First-principles data

Formula & Space group & Case & Functional & Remark & Result & lab value \\
\hline
orthorhombic lead hafnate & Ima2 & [001], [010] shear strain component = +4.5% & r2SCAN & - & hole mass (harmonic mean over directions) 1.334 m_e; energy relative to the unstrained cell 4.388 meV/atom; shear stress 2.061 GPa & - \\
monoclinic Sr2PbB3P3O15 & C2 & [100] axis strained uniaxially by +1% & r2SCAN & - & energy relative to the unstrained cell 0.407 meV/atom; uniaxial stress, positive in tension 1.414 GPa & - \\
tetragonal HfRh4In2Si & P4/mmm & -2% equibiaxial strain in (001) & r²SCAN+SOC & doubtful & energy relative to the unstrained cell 8.123 meV/atom & - \\
trigonal RuIr2Si2 & P-3m1 & - & PET-OMat-S (machine-learned potential) & - & volume 14.3 Å³/atom & - \\
trigonal KNa2Cl3 & P-3m1 & - & PBEsol & - & bulk modulus 23 GPa & - \\
CsIrS2 & R3m & - & rVV10 & - & electron effective mass 0.50 m_e & - \\
orthorhombic Ti3SiC & Cmcm & - & PBEsol & - & formation energy -0.88 eV/atom & - \\
rhombohedral TiIn2AlO6 & R3 & +2% biaxial strain parallel to (0001), zero out-of-plane strain & r²SCAN-L & - & density of states within about 0.2 eV of the Fermi level 0.450 states/eV per atom; spin polarisation near the Fermi level 93.00 %; largest spin moment on one atom 0.747 μB & - \\
cubic CsAsCl6 & F-43m & - & SCAN & - & formation energy -1.07 eV/atom & - \\
Hf3Zr2VN6 & P3m1 & +2% biaxial strain in the (0001) plane & r2SCAN & - & strain normal to the (0001) plane -0.945 % & - \\
orthorhombic Na4Si3Ge & Pmm2 & - & PBEsol & - & volume 23.7 Å³/atom & - \\
U2Zr & P6/mmm & - & PET-OMat-S (machine-learned potential) & - & formation energy 0.13 eV/atom & - \\
rhombohedral Hg4STe3 & R3m & - & Stillinger-Weber (force field) & without LO-TO splitting & highest zone-center phonon 315 cm-1 & - \\
orthorhombic Ti3HfC4 & Cmmm & -3% biaxial strain parallel to (001), zero out-of-plane strain & LDA & - & calculated band gap 0.00 eV & - \\
tetragonal Fe2Rh5Pt & I4/mmm & +1.5% equibiaxial strain in (001) & r2SCAN & - & strain normal to the (001) plane -1.696 % & - \\
L12 TiPd3 & Pm-3m & -1.2% equibiaxial strain in (111) & optB88-vdW & - & volume 14.9 Å³/atom & unstrained TiPd3 (Pm-3m): volume = 13.94 Å³/atom (diffraction) \\
hexagonal SrRh6Sn3P & P-6m2 & - & r2SCAN & - & formation energy -0.62 eV/atom & - \\
monoclinic ScTi5N6 & C2/m & at 8 GPa & r2SCAN & - & longest distance from N to its first shell of neighbours 2.159 Å; change in volume -2.682 % & - \\
vacancy-ordered double perovskite cesium tellurium bromide & - & [001] axis strained uniaxially by +0.75% & HSE06 & - & volume 39.2 Å³/atom & unstrained Cs2TeBr6 (Fm-3m): volume = 35.71 Å³/atom (diffraction) \\
orthorhombic CaLaAuSSe2 & Cmcm & - & r2SCAN & - & electron effective mass 0.26 m_e & - \\
orthorhombic TeOI2 & Pmmn & - & r²SCAN+D3(BJ) & - & bulk modulus 15 GPa & - \\
triclinic C7H10O5 & P1 & at 3 GPa & rVV10 & - & volume 7.3 Å³/atom & C7H10O5 (P1) at ambient pressure: volume = 8.71 Å³/atom (100 K, diffraction) \\
monoclinic Mg2CdZnO4 & Pm & - & HSE06@PBE & - & calculated smallest direct gap 2.971 eV & - \\
tetragonal Sr2FeIr4Ge3 & P-4m2 & [110] axis strained uniaxially by -0.75% & PBEsol & - & magnetic moment 0.31 μB/atom & - \\